r2SCANh gives terbium iron garnet (Tb3Fe5O12) [Ia-3d] a K0 of 173 GPa.
r2SCAN+D3 predicts that beta-strontium cyanamide has an average volume per atom of 17.0 A^3/atom. In the lab, it shows a volume of 17.12 Å³/atom (293 K, diffraction).
vdW-DF3-opt2 predicts that NaCl-type lithium bromide has a C33 of 52.6 GPa, a C44 of 20.9 GPa and a C66 of 20.9 GPa. Experimentally, it has a C44 of 19.1 GPa (single crystal, 298 K).
PBE0 gives CsCeCdSe3 [Cmcm] (remark: in its own antiferromagnetic order) a net magnetization of 0.00 μ_B/atom.
vdW-DF3-opt2 gives A15 V3Ge [Pm-3n] a theoretical electronic band gap of 0.00 eV. In experiments on it, the band gap is 0 eV (a metal, no gap).
DFT-HSE06 predicts that smithsonite (ZnCO3) [R-3c] has an average volume per atom of 9.5 A^3/atom. In the lab, it shows a volume of 9.39 Å³/atom (diffraction).
r2SCAN+D3 predicts that chalcopyrite silver gallium sulfide [I-42d] has a highest vibrational frequency at Γ including longitudinal-transverse optical splitting of 397 1/cm.
r2SCAN+D4 gives stannite copper zinc germanium selenide [I-42m] a formation energy from the elements of -0.42 eV atom⁻¹.
LAK gives Rh2Si [Pnma] a net magnetization of 0.00 μ_B/atom.
vdW-DF2 gives Ca2N [R-3m] a C33 of 53.1 GPa, a C44 of 3.4 GPa and a C66 of 35.9 GPa.
OFR2 gives L12 PtFe3 [Pm-3m] a spin magnetic moment of Fe of 2.81 μ_B and a spin magnetic moment of Pt of 0.40 μ_B. Measurements on it find an ordered moment of 2.7 μB (for Fe) and an ordered moment of 0.5 μB (Cu3Au type, for Pt, 4.2 K, atomically ordered).
revPBE+D3 gives zinc-blende CdS [F-43m] a C33 of 68.2 GPa, a C44 of 22.0 GPa and a C66 of 22.0 GPa.
rVV10 predicts that nickel tantalate (NiTa2O6) [P42/mnm] has a cell parameter a of 4.786 Å and a cell parameter along the c axis of 9.199 Å. As measured, NiTa2O6 (P42/mnm) has a = 4.722, c = 9.15 Å (tri-rutile, powder, diffraction).
evGW0 gives orthorhombic bismuth tantalate (at the r2SCAN geometry) a theoretical min. direct gap of 4.82 eV. Experiment gives BiTaO4 (P-1) a band gap of 3.06 eV (powder, UV-vis diffuse reflectance).
r2SCAN+rVV10 predicts that ytterbium (Yb) [Fm-3m] has a cohesive energy (Ec) of 2.24 eV atom⁻¹. As measured, Yb (fcc, Fm-3m) has a cohesive energy of 152.3 kJ/mol (sublimation enthalpy at 298 K).
DFT-PBEsol gives sulvanite Cu3NbS4 [P-43m] a cell parameter a of 5.425 Å. Experimentally, it has a = 5.501 Å (powder XRD).
PBE0 gives orthorhombic calcium silicon nitride (at the r2SCAN geometry) a theoretical electronic band gap of 5.48 eV. In the lab, CaSiN2 (Pbca) shows an optical gap of 4.16 eV (orthorhombic, powder, diffuse reflection spectrum).
revPBE+D3 gives higher manganese silicide Mn15Si26 an average volume per atom of 11.4 A^3/atom. As measured, Mn15Si26 (I-42d) has a volume of 12.18 Å³/atom (diffraction).
BLYP gives In2Li2SiS6 [Cc] a theoretical electronic band gap of 1.94 eV. As measured, In2Li2SiS6 (Cc) has a band gap of 3.61 eV.
DFT (LDA) predicts that sodium bromate (NaBrO3) [P213] has a K0 of 41 GPa. Experiment gives NaBrO3 (P213) a bulk modulus of 30.8 GPa (298 K, adiabatic).
vdW-DF2 gives Mn2BaP2 [I4/mmm] an average volume per atom of 21.9 A^3/atom. In the lab, it shows a volume of 21.29 Å³/atom (diffraction).
DFT-PBEsol predicts that N6H24Sb4S3O12F12 [P3] has a high-frequency dielectric constant of 2.64.
revTPSS gives hexagonal hafnium diboride a K0 of 267 GPa. When it is measured, the bulk modulus is 282 GPa (powder, radial X-ray diffraction under pressure).
r2SCAN+D4 predicts that aragonite calcium carbonate has a cell parameter a of 5.668 Å, a length of lattice vector b of 4.945 Å and a cell parameter along the c axis of 7.915 Å. When CaCO3 (Pnma) is measured, a = 4.95 Å (oP20, on the paper's own axes).
PBE+D3 predicts that Heusler GaTiNi2 [Fm-3m] has a formation energy from the elements of -0.58 eV atom⁻¹. When it is measured, the formation enthalpy is -170 kJ/mol, or -0.441 eV per atom (give or take 0.023, by high-temperature direct reaction calorimetry).
r2SCAN+D4 gives Fe4O5 [Cmcm] a formation energy from the elements of -1.57 eV atom⁻¹.
optB88-vdW gives barium copper sulfur fluoride (BaCuSF) [P4/nmm] an average volume per atom of 19.1 A^3/atom.
revPBE+D3 predicts that BiPdLa [F-43m] has a C33 of 142 GPa, a C44 of 31.4 GPa and a C66 of 31.4 GPa.
optB88-vdW gives Ti4AlN3 MAX phase a formation energy from the elements of -1.64 eV atom⁻¹.
r2SCAN+D4 gives magnesium bromide (MgBr2) [P-3m1] a theoretical min. direct gap of 5.22 eV. Experimentally, it has a band gap of 8.2 eV.
LAK gives europium oxysulfate (Eu2O2(SO4)) [C2/c] a net magnetization of 1.33 μ_B/atom.
BLYP gives zirconium silicon sulfide (ZrSiS) [P4/nmm] a formation energy from the elements of -1.08 eV atom⁻¹.